Relaxed structures from a DFT study of Ru on Cu's site in Cu2O (Pn-3m)

They can include metastable forms and reference structures, such as a clean host or a free molecule. Learned potentials proposed many of the starting structures, and made any amorphous part.

A periodic cell (Cu79O40Ru, charge -1, atomic moments summing to 2 μB), relaxed in r2SCAN:
120
Lattice="4.2466 8.4931 8.4931 8.4931 -4.2466 8.4931 4.2466 8.4931 -8.4931" pbc="T T T"
Cu 6.383 10.614 -4.258
Cu 6.383 6.383 -4.246
O 5.343 5.336 -3.152
O 5.307 9.558 -3.212
Cu 6.377 12.731 -2.152
Cu 6.4 4.253 -2.11
Cu 4.241 6.375 -2.11
Cu 8.459 6.433 -2.123
Cu 6.361 8.51 -2.133
Cu 8.513 10.663 -2.12
O 3.169 3.166 -1.068
O 7.461 11.731 -1.059
O 7.395 7.463 -1.037
Cu 2.072 2.078 -0.073
Cu 4.216 4.23 0.002
Cu 8.448 4.261 0.021
Cu 10.657 6.257 -0.028
Cu 6.345 6.379 0.01
Cu 8.477 8.507 0.014
Cu 6.388 10.661 -0.019
Cu 8.539 12.735 0.038
O 1.049 1.046 1.041
O 5.289 1.056 1.043
O 5.283 5.295 1.049
O 5.322 9.582 1.016
O 9.495 5.318 1.089
O 9.573 9.535 1.066
O 9.607 13.749 1.123
Cu 10.669 4.209 2.027
Cu 8.481 14.921 2.039
Cu 2.08 -0.056 2.08
Cu 4.244 2.115 2.113
Cu 2.137 4.234 2.116
Cu 6.366 4.262 2.121
Cu 4.225 6.348 2.121
Cu 12.666 6.306 2.071
Cu 8.445 6.384 2.133
Cu 6.361 8.523 2.102
Cu 10.616 8.457 2.124
Cu 8.546 10.623 2.133
Cu 8.479 2.125 2.172
Cu 6.392 12.729 2.165
Cu 10.67 12.694 2.17
O 3.178 -1.053 3.165
O 3.201 3.184 3.182
O 7.423 3.217 3.205
O 11.662 3.167 3.218
O 11.678 7.392 3.177
O 7.404 7.471 3.188
O 11.748 11.636 3.224
O 7.506 11.697 3.2
Cu 4.227 0.021 4.228
Cu 8.5 0.01 4.244
Cu 4.27 4.239 4.244
Cu 6.381 6.379 4.248
Cu 8.481 8.515 4.242
Cu 12.738 8.457 4.235
Cu 6.396 10.632 4.208
Cu 6.368 2.15 4.263
Cu 10.611 2.13 4.294
Cu 12.715 4.224 4.272
Cu 8.5 4.253 4.27
Cu 10.614 6.353 4.251
Cu 10.649 10.601 4.271
Cu 8.549 12.76 4.27
Cu 12.766 12.752 4.27
O 5.313 9.591 5.242
O 5.283 1.085 5.295
O 9.54 1.058 5.333
O 5.356 5.281 5.298
O 9.563 5.308 5.33
O 13.788 9.534 5.295
O 9.554 9.553 5.31
O 13.774 13.906 5.282
Cu 8.44 -2.231 6.42
Cu 10.607 -0.011 6.372
Cu 6.354 0.051 6.371
Cu 8.495 2.129 6.402
Cu 6.41 4.248 6.387
Cu 10.609 4.228 6.385
Cu 4.383 6.406 6.398
Cu 8.513 6.388 6.381
Cu 12.761 6.386 6.354
Cu 6.226 8.473 6.434
Cu 10.608 8.482 6.372
Cu 8.485 10.607 6.365
Cu 12.711 10.576 6.358
Cu 14.868 12.886 6.369
O 15.717 11.503 7.246
O 7.384 -1.043 7.407
O 7.428 7.428 7.418
O 11.701 7.439 7.426
O 11.689 11.657 7.435
O 7.455 3.201 7.475
O 11.67 3.177 7.457
Ru 16.865 12.632 8.385
Cu 8.461 -0.007 8.46
Cu 6.395 2.117 8.518
Cu 10.607 2.11 8.507
Cu 8.523 4.252 8.531
Cu 12.745 4.268 8.469
Cu 6.256 6.437 8.483
Cu 10.637 6.378 8.49
Cu 8.49 8.483 8.464
Cu 12.745 8.496 8.512
Cu 10.607 10.606 8.483
Cu 14.894 10.659 8.678
O 9.55 1.012 9.534
O 9.587 5.323 9.573
O 13.776 9.526 9.631
Cu 8.526 2.08 10.625
Cu 10.62 4.234 10.63
Cu 8.509 6.38 10.621
Cu 12.769 6.392 10.593
Cu 10.612 8.513 10.607
O 11.703 7.459 11.645
O 11.677 3.169 11.689
Cu 10.592 2.101 12.717
Cu 12.745 4.275 12.698
Cu 10.606 6.437 12.702

A periodic cell (Cu35O18Ru, net moment 3 μB), relaxed in HSE06:
54
Lattice="0 -4.2466 -8.4931 -8.4931 0 4.2466 -4.2466 8.4931 0" pbc="T T T"
O -3.208 1.082 -7.456
Cu -4.228 -2.146 -6.417
Cu -6.367 0.002 -6.371
Cu -2.159 0.018 -6.402
Cu -4.246 2.214 -6.433
Cu -6.292 4.244 -6.448
O -5.271 -1.066 -5.363
O -1.11 -1.055 -5.348
O -9.541 3.23 -5.273
O -5.277 3.231 -5.287
Cu -6.325 -2.11 -4.281
Cu -2.128 -2.113 -4.253
Cu -8.475 0.008 -4.254
Cu -4.246 0.015 -4.286
Cu -6.345 2.157 -4.255
Ru -8.49 -4.246 -4.247
Cu -10.689 2.224 -4.242
Cu -8.458 4.271 -4.222
Cu -4.209 4.266 -4.213
O -7.41 1.082 -3.215
O -3.218 1.094 -3.208
O -7.393 5.322 -3.157
O -7.331 -3.12 -3.116
Cu -6.376 0.005 -2.151
Cu -2.168 0.016 -2.155
Cu -8.503 -2.108 -2.125
Cu -4.242 -2.123 -2.124
Cu -8.465 2.114 -2.127
Cu -4.266 2.133 -2.123
Cu -10.563 4.231 -2.094
Cu -6.355 4.241 -2.099
Cu -4.23 6.357 -2.124
O -5.338 -1.075 -1.092
O -5.402 7.367 -1.132
O -9.513 3.154 -1.043
O -5.321 3.164 -1.034
Cu -8.524 -0.017 -0.037
Cu -4.273 -0.023 -0.027
Cu -2.044 2.023 -0.008
Cu -10.611 2.124 -0.002
Cu -6.386 2.089 0.006
Cu -8.486 4.232 0.037
Cu -4.258 4.239 0.004
Cu -10.604 6.361 0.004
Cu -6.408 6.358 0.033
O -7.456 1.017 1.038
O -3.192 1.018 1.025
O -11.623 5.303 1.099
O -7.463 5.314 1.115
Cu -6.441 0.005 2.199
Cu -8.486 2.034 2.184
Cu -10.574 4.231 2.152
Cu -8.505 6.394 2.168
O -9.525 3.165 3.206

A periodic cell (Cu35O18Ru, charge -1, net moment 2 μB), relaxed in HSE06:
54
Lattice="0 -4.2466 -8.4931 -8.4931 0 4.2466 -4.2466 8.4931 0" pbc="T T T"
O -3.168 1.055 -7.406
Cu -4.255 -2.128 -6.384
Cu -2.139 -0.026 -6.369
Cu -4.239 2.201 -6.401
Cu -6.29 4.234 -6.424
O -1.101 -1.092 -5.305
O -5.287 -1.039 -5.34
O -9.509 3.2 -5.32
O -5.301 3.189 -5.229
Cu -6.363 -2.132 -4.327
Cu -8.521 -0.004 -4.28
Cu -4.248 0.028 -4.265
Cu -8.455 4.241 -4.253
Ru -8.477 -4.233 -4.237
Cu -2.142 -2.144 -4.235
Cu -6.373 2.115 -4.221
Cu -2.123 2.117 -4.243
Cu -10.674 2.21 -4.247
Cu -4.23 4.262 -4.208
O -7.447 1.028 -3.208
O -3.212 1.095 -3.186
O -7.426 5.296 -3.155
O -7.321 -3.112 -3.105
Cu -8.555 -2.155 -2.14
Cu -4.242 -2.122 -2.123
Cu -6.376 -0.007 -2.146
Cu -2.139 0.061 -2.116
Cu -8.491 2.085 -2.135
Cu -4.246 2.152 -2.111
Cu -10.588 4.18 -2.126
Cu -6.358 4.25 -2.101
Cu -4.185 6.408 -2.11
O -5.303 -1.049 -1.091
O -9.524 3.137 -1.054
O -5.387 7.381 -1.125
O -5.291 3.21 -1.04
Cu -8.509 -0.016 -0.04
Cu -4.272 0.005 0.006
Cu -2.051 2.041 -0.001
Cu -6.364 2.124 -0.025
Cu -8.488 4.216 0.012
Cu -4.217 4.251 0.024
Cu -10.593 6.394 -0.014
Cu -6.363 6.386 0.069
O -7.434 1.049 0.985
O -3.215 1.045 1.071
O -11.644 5.347 1.052
O -7.447 5.294 1.073
Cu -10.604 4.279 2.111
Cu -6.368 4.251 2.114
Cu -8.475 6.377 2.126
Cu -6.434 0.015 2.178
Cu -8.492 2.05 2.152
O -9.572 3.198 3.144

A periodic cell (Cu35O18Ru, charge +3), relaxed in HSE06:
54
Lattice="0 -4.2466 -8.4931 -8.4931 0 4.2466 -4.2466 8.4931 0" pbc="T T T"
Ru -4.238 4.229 -8.481
O -3.22 1.092 -7.472
Cu -4.248 2.219 -6.46
Cu -6.285 4.208 -6.465
Cu -4.205 -2.169 -6.424
Cu -6.36 -0.017 -6.366
Cu -2.167 0.034 -6.388
O -5.251 -1.09 -5.36
O -1.098 -1.036 -5.327
O -5.259 3.22 -5.312
O -9.541 3.23 -5.24
Cu -6.344 -2.113 -4.289
Cu -4.242 -0.001 -4.275
Cu -6.342 2.16 -4.26
Cu -2.121 -2.065 -4.211
Cu -8.459 -0.005 -4.218
Cu -2.154 2.127 -4.237
Cu -10.688 2.223 -4.238
Cu -4.199 4.245 -4.217
Cu -8.477 4.299 -4.188
O -7.398 -3.141 -3.167
O -7.418 1.107 -3.202
O -3.222 1.075 -3.182
O -7.39 5.349 -3.141
Cu -8.46 -2.067 -2.103
Cu -4.271 -2.119 -2.119
Cu -6.417 -0.008 -2.143
Cu -2.193 -0.012 -2.108
Cu -8.481 2.133 -2.108
Cu -4.295 2.123 -2.117
Cu -10.625 4.238 -2.106
Cu -6.381 4.264 -2.058
Cu -4.287 6.322 -2.118
O -5.386 -1.101 -1.082
O -5.354 7.399 -1.071
O -9.56 3.171 -1.044
O -5.351 3.155 -1.024
Cu -4.278 -0.071 -0.037
Cu -8.525 -0.006 0.006
Cu -2.043 1.986 0.005
Cu -6.415 2.098 0.047
Cu -8.513 4.233 0.038
Cu -4.3 4.247 0.007
Cu -10.655 6.322 -0.002
Cu -6.416 6.362 0.037
O -3.178 0.971 1.012
O -7.456 1.007 1.107
O -11.64 5.27 1.13
O -7.467 5.299 1.118
Cu -8.478 2.011 2.239
Cu -10.573 4.193 2.183
Cu -8.512 6.377 2.188
Cu -6.444 -0.002 2.251
O -9.508 3.131 3.256

A periodic cell (Cu35O18Ru, charge +2, net moment 3 μB), relaxed in HSE06:
54
Lattice="0 -4.2466 -8.4931 -8.4931 0 4.2466 -4.2466 8.4931 0" pbc="T T T"
O -3.238 1.148 -7.503
Cu -4.263 2.259 -6.469
Cu -6.287 4.249 -6.466
Cu -4.223 -2.147 -6.434
Cu -2.188 0.067 -6.432
O -5.264 -1.068 -5.371
O -1.137 -1.03 -5.391
O -9.535 3.262 -5.259
O -5.253 3.269 -5.321
Cu -6.305 -2.097 -4.256
Cu -2.12 -2.086 -4.257
Cu -4.244 0.019 -4.294
Cu -6.324 2.185 -4.276
Cu -10.688 2.263 -4.264
Ru -8.49 -4.246 -4.247
Cu -8.459 0.006 -4.242
Cu -8.445 4.301 -4.196
Cu -4.179 4.272 -4.205
O -7.402 1.113 -3.235
O -3.219 1.093 -3.211
O -7.354 -3.139 -3.137
O -7.359 5.34 -3.142
Cu -6.39 0.01 -2.17
Cu -2.185 -0.019 -2.176
Cu -8.49 -2.085 -2.125
Cu -4.242 -2.123 -2.125
Cu -8.453 2.126 -2.126
Cu -4.278 2.121 -2.123
Cu -6.342 4.237 -2.08
Cu -10.547 4.267 -2.074
Cu -4.243 6.333 -2.124
O -5.372 -1.093 -1.107
O -5.378 7.386 -1.111
O -5.33 3.134 -1.014
O -9.513 3.155 -1.039
Cu -4.287 -0.053 -0.054
Cu -8.553 -0.025 -0.044
Cu -2.045 1.985 0.015
Cu -10.612 2.124 -0.002
Cu -6.409 2.063 0.027
Cu -8.487 4.229 0.045
Cu -4.274 4.242 -0.007
Cu -10.612 6.333 0.007
Cu -6.426 6.345 0.008
O -3.198 0.986 1.01
O -7.48 0.979 1.072
O -11.595 5.278 1.141
O -7.468 5.316 1.122
Cu -6.366 4.247 2.122
Cu -6.447 -0.001 2.217
Cu -8.47 1.989 2.22
Cu -10.544 4.181 2.183
Cu -8.509 6.395 2.186
O -9.496 3.1 3.254

A periodic cell (Cu35O18Ru, charge +3, net moment 2 μB), relaxed in HSE06 with forces of up to 0.19 eV/Å left:
54
Lattice="0 -4.2466 -8.4931 -8.4931 0 4.2466 -4.2466 8.4931 0" pbc="T T T"
Ru -4.251 4.243 -8.481
O -3.24 1.13 -7.485
Cu -4.267 2.248 -6.459
Cu -6.294 4.231 -6.458
Cu -4.224 -2.154 -6.424
Cu -6.375 -0.008 -6.361
Cu -2.189 0.051 -6.414
O -5.269 -1.077 -5.359
O -1.133 -1.035 -5.36
O -5.263 3.25 -5.304
O -9.544 3.255 -5.243
Cu -6.317 -2.119 -4.261
Cu -4.251 0.004 -4.279
Cu -6.332 2.163 -4.265
Cu -2.132 -2.088 -4.246
Cu -8.468 -0.002 -4.223
Cu -2.134 2.118 -4.232
Cu -10.694 2.254 -4.244
Cu -8.457 4.302 -4.183
Cu -4.194 4.266 -4.202
O -7.414 1.111 -3.216
O -3.229 1.08 -3.2
O -7.372 -3.151 -3.134
O -7.368 5.345 -3.132
Cu -6.401 0.003 -2.159
Cu -2.189 -0.017 -2.15
Cu -8.481 -2.078 -2.11
Cu -8.459 2.134 -2.109
Cu -4.3 2.105 -2.113
Cu -6.359 4.239 -2.064
Cu -10.564 4.253 -2.07
Cu -4.266 6.314 -2.11
Cu -8.504 6.367 -2.112
O -5.393 -1.103 -1.092
O -5.376 7.389 -1.089
O -5.342 3.133 -1.01
O -9.529 3.153 -1.017
Cu -4.298 -0.066 -0.041
Cu -8.552 -0.032 -0.017
Cu -2.054 1.977 0.023
Cu -6.419 2.077 0.043
Cu -4.284 4.24 0.001
Cu -10.624 6.327 0.026
Cu -6.431 6.353 0.035
Cu -8.5 4.228 0.056
O -3.205 0.974 1.019
O -7.483 0.985 1.084
O -11.614 5.269 1.143
O -7.479 5.31 1.133
Cu -6.453 0.001 2.235
Cu -8.478 1.986 2.24
Cu -10.558 4.183 2.196
Cu -8.525 6.384 2.199
O -9.508 3.101 3.266

A periodic cell (Cu35O18Ru, charge +1, net moment 4 μB), relaxed in HSE06:
54
Lattice="0 -4.2466 -8.4931 -8.4931 0 4.2466 -4.2466 8.4931 0" pbc="T T T"
O -3.222 1.129 -7.48
Cu -4.231 -2.143 -6.42
Cu -2.178 0.048 -6.419
Cu -4.263 2.217 -6.422
Cu -6.335 4.243 -6.408
O -5.266 -1.058 -5.363
O -1.132 -1.038 -5.369
O -9.531 3.247 -5.271
O -5.268 3.247 -5.294
Cu -6.307 -2.094 -4.26
Cu -2.127 -2.101 -4.256
Cu -4.243 0.02 -4.284
Cu -10.664 2.231 -4.258
Cu -6.338 2.166 -4.258
Cu -8.474 0.001 -4.25
Cu -8.445 4.285 -4.209
Cu -4.19 4.268 -4.207
O -7.415 1.093 -3.227
O -3.212 1.093 -3.205
O -7.343 -3.118 -3.123
O -7.373 5.329 -3.145
Cu -6.387 0.009 -2.161
Cu -2.178 -0.012 -2.168
Cu -8.496 -2.088 -2.117
Cu -4.241 -2.123 -2.125
Cu -8.464 2.121 -2.13
Cu -4.266 2.126 -2.119
Cu -6.343 4.237 -2.088
Cu -10.552 4.259 -2.082
Cu -4.236 6.335 -2.132
O -5.356 -1.082 -1.105
O -5.389 7.365 -1.125
O -9.517 3.155 -1.046
O -5.316 3.153 -1.023
Cu -8.541 -0.02 -0.043
Cu -4.286 -0.036 -0.039
Cu -2.07 2.017 0.01
Cu -10.611 2.124 -0.002
Cu -6.395 2.081 0.009
Cu -8.489 4.229 0.034
Cu -4.259 4.246 0
Cu -10.604 6.349 0.005
Cu -6.425 6.341 0.012
O -7.465 1.001 1.045
O -3.203 1.002 1.024
O -11.6 5.287 1.118
O -7.468 5.308 1.115
Cu -6.367 4.248 2.122
Cu -6.399 0.006 2.159
Cu -8.471 2.032 2.172
Cu -10.555 4.2 2.169
Cu -8.503 6.392 2.172
O -9.512 3.118 3.231
Ru -8.49 0 4.246

A periodic cell (Cu35O18Ru, charge +1, net moment 2 μB), relaxed in HSE06 with forces of up to 0.12 eV/Å left:
54
Lattice="0 -4.2466 -8.4931 -8.4931 0 4.2466 -4.2466 8.4931 0" pbc="T T T"
O -3.217 1.11 -7.482
Cu -4.243 2.248 -6.475
Cu -6.266 4.242 -6.473
Cu -4.218 -2.149 -6.421
Cu -2.165 0.046 -6.416
O -5.265 -1.067 -5.366
O -1.119 -1.041 -5.363
O -9.552 3.247 -5.271
O -5.261 3.242 -5.315
Cu -6.311 -2.09 -4.254
Cu -2.12 -2.104 -4.253
Cu -4.243 0.019 -4.29
Cu -6.338 2.172 -4.274
Cu -8.47 0.009 -4.243
Cu -10.711 2.261 -4.249
Cu -8.459 4.286 -4.215
Cu -4.196 4.266 -4.216
O -7.407 1.103 -3.226
O -3.211 1.086 -3.204
O -7.379 5.325 -3.152
O -7.35 -3.126 -3.135
Cu -6.385 0.01 -2.16
Cu -2.171 -0.015 -2.166
Cu -8.485 -2.087 -2.12
Cu -4.242 -2.123 -2.125
Cu -8.465 2.124 -2.13
Cu -4.266 2.123 -2.12
Cu -6.346 4.237 -2.089
Cu -10.56 4.263 -2.084
Cu -4.247 6.335 -2.129
O -5.352 -1.078 -1.098
O -5.382 7.374 -1.114
O -5.325 3.143 -1.024
O -9.519 3.162 -1.045
Cu -8.536 -0.017 -0.033
Cu -4.274 -0.038 -0.034
Cu -2.022 1.987 0
Cu -10.612 2.124 -0.002
Cu -6.395 2.075 0.025
Cu -8.489 4.23 0.04
Cu -4.263 4.238 -0.006
Cu -6.422 6.338 0.005
Cu -10.611 6.352 0.003
O -3.181 1.001 1.023
O -7.472 1.006 1.066
O -11.613 5.289 1.113
O -7.468 5.316 1.118
Cu -6.367 4.248 2.122
Cu -6.467 0.006 2.225
Cu -8.49 2 2.226
Cu -10.568 4.202 2.166
Cu -8.515 6.398 2.172
O -9.516 3.137 3.233
Ru -8.49 0 4.245

A periodic cell (Cu35O18Ru, charge +2, net moment 3 μB), relaxed in DD-RSH-CAM:
54
Lattice="0 -4.2466 -8.4931 -8.4931 0 4.2466 -4.2466 8.4931 0" pbc="T T T"
O -3.226 1.131 -7.502
Cu -4.265 2.247 -6.471
Cu -6.274 4.259 -6.462
Cu -4.232 -2.145 -6.405
Cu -2.188 0.053 -6.417
O -5.266 -1.056 -5.366
O -1.138 -1.033 -5.372
O -9.526 3.244 -5.283
O -5.271 3.245 -5.319
Cu -6.309 -2.094 -4.25
Cu -2.133 -2.085 -4.255
Cu -4.24 0.017 -4.281
Cu -6.324 2.151 -4.261
Cu -10.696 2.265 -4.267
Cu -8.466 0.013 -4.238
Cu -8.443 4.292 -4.214
Cu -4.189 4.261 -4.208
O -7.415 1.1 -3.21
O -3.213 1.095 -3.205
O -7.373 5.337 -3.154
O -7.362 -3.136 -3.124
Cu -6.379 0 -2.166
Cu -2.181 -0.012 -2.17
Cu -8.492 -2.075 -2.112
Cu -4.243 -2.123 -2.124
Cu -8.469 2.126 -2.132
Cu -4.263 2.122 -2.118
Cu -6.353 4.247 -2.083
Cu -10.55 4.259 -2.08
Cu -4.24 6.323 -2.137
O -5.358 -1.089 -1.096
O -5.37 7.384 -1.125
O -5.317 3.147 -1.039
O -9.518 3.153 -1.045
Cu -8.544 -0.013 -0.041
Cu -4.289 -0.045 -0.035
Cu -2.037 1.982 0.018
Cu -10.612 2.124 -0.002
Cu -6.409 2.097 0.012
Cu -8.492 4.23 0.032
Cu -4.267 4.234 -0.011
Cu -10.598 6.332 0.005
Cu -6.422 6.341 0.002
O -3.208 1.004 1.034
O -7.462 1.003 1.07
O -11.594 5.281 1.122
O -7.466 5.304 1.117
Cu -6.366 4.247 2.122
Cu -6.46 -0.01 2.216
Cu -8.468 2.001 2.222
Cu -10.545 4.195 2.167
Cu -8.502 6.392 2.156
O -9.507 3.117 3.253
Ru -8.489 0.001 4.244

A periodic cell (Cu35O18Ru, charge +1, net moment 2 μB), relaxed in DD-RSH-CAM with forces of up to 0.11 eV/Å left:
54
Lattice="0 -4.2466 -8.4931 -8.4931 0 4.2466 -4.2466 8.4931 0" pbc="T T T"
O -3.202 1.087 -7.479
Cu -6.266 4.243 -6.479
Cu -4.227 -2.147 -6.433
Cu -2.162 0.026 -6.394
Cu -4.244 2.182 -6.417
O -5.271 -1.076 -5.371
O -1.103 -1.047 -5.35
O -9.563 3.232 -5.261
O -5.277 3.241 -5.318
Cu -6.326 -2.113 -4.283
Cu -2.126 -2.098 -4.251
Cu -8.461 0.026 -4.258
Cu -4.249 0.018 -4.3
Cu -6.335 2.158 -4.274
Ru -8.488 -4.247 -4.248
Cu -10.724 2.25 -4.245
Cu -8.459 4.284 -4.211
Cu -4.203 4.256 -4.221
O -7.409 1.104 -3.217
O -3.225 1.093 -3.214
O -7.342 -3.132 -3.13
O -7.384 5.333 -3.148
Cu -6.372 0 -2.174
Cu -2.174 0.003 -2.171
Cu -8.483 -2.102 -2.111
Cu -4.242 -2.123 -2.125
Cu -8.456 2.119 -2.114
Cu -4.277 2.128 -2.134
Cu -10.558 4.245 -2.078
Cu -6.359 4.247 -2.075
Cu -4.249 6.349 -2.139
O -5.347 -1.086 -1.101
O -5.39 7.38 -1.119
O -5.323 3.144 -1.031
O -9.508 3.154 -1.034
Cu -8.53 -0.008 -0.028
Cu -4.272 -0.036 -0.039
Cu -2.009 2 -0.004
Cu -10.613 2.124 -0.001
Cu -6.398 2.09 0.026
Cu -4.271 4.223 0.01
Cu -10.606 6.345 0.001
Cu -6.406 6.361 0.033
Cu -8.483 4.23 0.05
O -3.17 1.016 1.011
O -7.457 1.007 1.069
O -11.63 5.294 1.101
O -7.462 5.324 1.121
Cu -10.57 4.222 2.145
Cu -6.366 4.248 2.122
Cu -6.467 0.006 2.23
Cu -8.489 2.067 2.168
Cu -8.505 6.396 2.183
O -9.53 3.162 3.23

A periodic cell (Cu35O18Ru, net moment 3 μB), relaxed in DD-RSH-CAM:
54
Lattice="0 -4.2466 -8.4931 -8.4931 0 4.2466 -4.2466 8.4931 0" pbc="T T T"
O -3.206 1.096 -7.457
Cu -4.236 -2.144 -6.413
Cu -6.366 0.002 -6.37
Cu -2.162 0.03 -6.391
Cu -4.247 2.196 -6.416
Cu -6.306 4.24 -6.437
O -5.272 -1.063 -5.36
O -1.106 -1.047 -5.344
O -9.544 3.217 -5.283
O -5.282 3.22 -5.293
Cu -6.32 -2.107 -4.268
Cu -8.47 0 -4.255
Cu -4.245 0.02 -4.284
Cu -6.34 2.139 -4.257
Cu -2.134 -2.1 -4.247
Cu -10.682 2.226 -4.238
Cu -8.466 4.269 -4.226
Cu -4.203 4.255 -4.226
O -7.413 1.081 -3.207
O -3.214 1.093 -3.201
O -7.4 5.324 -3.158
O -7.342 -3.114 -3.113
Cu -6.365 -0.003 -2.161
Cu -2.168 0.006 -2.154
Cu -8.501 -2.099 -2.113
Cu -4.242 -2.123 -2.124
Cu -8.473 2.113 -2.132
Cu -4.258 2.134 -2.118
Cu -10.564 4.241 -2.096
Cu -6.365 4.249 -2.089
Cu -4.232 6.347 -2.135
O -5.331 -1.077 -1.09
O -5.391 7.361 -1.135
O -9.516 3.155 -1.05
O -5.319 3.165 -1.042
Cu -8.53 -0.007 -0.023
Cu -4.266 -0.021 -0.023
Cu -2.051 2.021 -0.011
Cu -10.612 2.124 -0.002
Cu -6.392 2.108 0.008
Cu -8.487 4.228 0.035
Cu -4.262 4.246 0.005
Cu -10.598 6.348 -0.002
Cu -6.413 6.355 0.02
O -7.45 1.027 1.044
O -3.189 1.032 1.035
O -11.627 5.296 1.094
O -7.462 5.312 1.111
Cu -10.571 4.218 2.141
Cu -6.426 0.009 2.188
Cu -8.485 2.052 2.167
Cu -8.497 6.392 2.164
O -9.528 3.152 3.207
Ru -8.49 0.001 4.245

A periodic cell (Cu35O18Ru, charge -1, net moment 2 μB), relaxed in DD-RSH-CAM:
54
Lattice="0 -4.2466 -8.4931 -8.4931 0 4.2466 -4.2466 8.4931 0" pbc="T T T"
O -3.173 1.045 -7.407
Cu -4.255 -2.126 -6.387
Cu -2.137 -0.026 -6.371
Cu -4.238 2.194 -6.396
Cu -6.306 4.24 -6.411
O -1.104 -1.082 -5.297
O -5.281 -1.04 -5.343
O -9.501 3.197 -5.316
O -5.301 3.189 -5.227
Cu -6.361 -2.131 -4.323
Cu -8.521 0.005 -4.275
Cu -4.246 0.029 -4.265
Cu -8.453 4.242 -4.251
Ru -8.478 -4.235 -4.238
Cu -2.143 -2.143 -4.234
Cu -6.376 2.125 -4.215
Cu -2.12 2.115 -4.244
Cu -10.662 2.193 -4.246
Cu -4.237 4.26 -4.207
O -7.442 1.031 -3.202
O -3.214 1.098 -3.184
O -7.429 5.301 -3.155
O -7.337 -3.116 -3.108
Cu -8.545 -2.14 -2.125
Cu -6.376 -0.009 -2.141
Cu -2.139 0.058 -2.119
Cu -8.488 2.086 -2.131
Cu -4.247 2.152 -2.113
Cu -10.59 4.182 -2.125
Cu -6.36 4.251 -2.105
Cu -8.491 6.369 -2.124
Cu -4.189 6.398 -2.118
O -5.303 -1.056 -1.093
O -9.521 3.137 -1.054
O -5.38 7.384 -1.124
O -5.293 3.21 -1.045
Cu -8.502 -0.016 -0.04
Cu -4.282 0.005 0.004
Cu -6.359 2.119 -0.029
Cu -2.062 2.055 -0.002
Cu -8.486 4.217 0.013
Cu -4.217 4.244 0.019
Cu -10.597 6.392 -0.016
Cu -6.366 6.383 0.062
O -7.431 1.05 0.982
O -11.641 5.334 1.047
O -3.227 1.047 1.066
O -7.449 5.297 1.078
Cu -8.489 2.057 2.146
Cu -6.364 4.25 2.11
Cu -10.605 4.28 2.119
Cu -8.477 6.375 2.127
Cu -6.417 0.008 2.162
O -9.562 3.207 3.144

A periodic cell (Cu35O18Ru, charge +3), relaxed in DD-RSH-CAM with forces of up to 0.14 eV/Å left:
54
Lattice="0 -4.2466 -8.4931 -8.4931 0 4.2466 -4.2466 8.4931 0" pbc="T T T"
Ru -4.248 4.238 -8.489
O -3.222 1.108 -7.471
Cu -4.251 2.212 -6.451
Cu -6.298 4.211 -6.453
Cu -4.204 -2.168 -6.423
Cu -6.357 -0.013 -6.363
Cu -2.167 0.036 -6.389
O -5.252 -1.09 -5.355
O -1.099 -1.04 -5.323
O -5.258 3.22 -5.321
O -9.552 3.233 -5.236
Cu -6.338 -2.118 -4.283
Cu -4.24 0 -4.275
Cu -6.343 2.16 -4.26
Cu -2.126 -2.068 -4.217
Cu -8.469 0.001 -4.22
Cu -2.152 2.128 -4.235
Cu -10.682 2.215 -4.243
Cu -4.202 4.242 -4.218
Cu -8.47 4.295 -4.193
O -7.411 -3.155 -3.175
O -7.419 1.099 -3.203
O -3.223 1.077 -3.184
O -7.39 5.349 -3.142
Cu -8.465 -2.069 -2.105
Cu -4.27 -2.12 -2.119
Cu -6.41 -0.005 -2.14
Cu -2.192 -0.014 -2.111
Cu -8.474 2.133 -2.108
Cu -4.296 2.12 -2.111
Cu -10.615 4.244 -2.099
Cu -6.385 4.256 -2.064
Cu -4.286 6.319 -2.123
O -5.383 -1.104 -1.081
O -5.343 7.403 -1.061
O -9.555 3.168 -1.041
O -5.351 3.162 -1.023
Cu -4.282 -0.064 -0.035
Cu -8.523 -0.007 0.009
Cu -2.054 1.998 0.007
Cu -6.415 2.097 0.042
Cu -8.509 4.227 0.041
Cu -4.291 4.244 0.01
Cu -10.648 6.327 0.007
Cu -6.42 6.356 0.035
O -3.17 0.975 1.01
O -7.456 1.012 1.113
O -11.64 5.269 1.122
O -7.47 5.297 1.119
Cu -6.438 -0.004 2.238
Cu -8.477 2.02 2.228
Cu -10.575 4.191 2.185
Cu -8.516 6.382 2.188
O -9.504 3.12 3.258

A periodic cell (Cu35O18Ru, charge +3, net moment 2 μB), relaxed in DD-RSH-CAM:
54
Lattice="0 -4.2466 -8.4931 -8.4931 0 4.2466 -4.2466 8.4931 0" pbc="T T T"
Ru -4.245 4.242 -8.477
O -3.231 1.111 -7.487
Cu -4.266 2.229 -6.458
Cu -4.263 -2.161 -6.393
Cu -6.376 -0.007 -6.356
Cu -2.186 0.043 -6.395
Cu -6.312 4.247 -6.417
O -5.294 -1.083 -5.343
O -1.127 -1.054 -5.347
O -9.542 3.228 -5.291
O -5.271 3.231 -5.302
Cu -4.258 -0.006 -4.268
Cu -10.709 2.247 -4.261
Cu -6.335 -2.119 -4.242
Cu -2.147 -2.099 -4.233
Cu -8.476 0.012 -4.226
Cu -6.333 2.137 -4.25
Cu -2.131 2.102 -4.229
Cu -4.174 4.244 -4.205
Cu -8.465 4.285 -4.213
O -7.436 1.101 -3.199
O -3.229 1.072 -3.193
O -7.37 -3.137 -3.087
O -7.397 5.32 -3.143
Cu -6.392 -0.004 -2.164
Cu -2.186 -0.024 -2.159
Cu -8.506 -2.13 -2.054
Cu -8.485 2.125 -2.114
Cu -4.27 2.113 -2.114
Cu -10.557 4.243 -2.058
Cu -6.362 4.244 -2.076
Cu -4.259 6.319 -2.122
Cu -8.503 6.354 -2.114
O -5.365 -1.093 -1.079
O -5.374 7.384 -1.101
O -9.531 3.145 -1.016
O -5.316 3.148 -1.041
Cu -8.552 -0.02 -0.012
Cu -4.294 -0.048 -0.015
Cu -2.052 1.993 0.033
Cu -6.416 2.11 0.01
Cu -8.49 4.218 0.048
Cu -4.274 4.227 0
Cu -6.419 6.335 0.012
Cu -10.63 6.404 0.044
O -7.473 1.02 1.071
O -3.22 1.001 1.051
O -11.595 5.301 1.116
O -7.468 5.309 1.125
Cu -6.459 -0.022 2.179
Cu -8.479 2.008 2.243
Cu -10.557 4.194 2.167
Cu -8.461 6.431 2.157
O -9.522 3.13 3.266
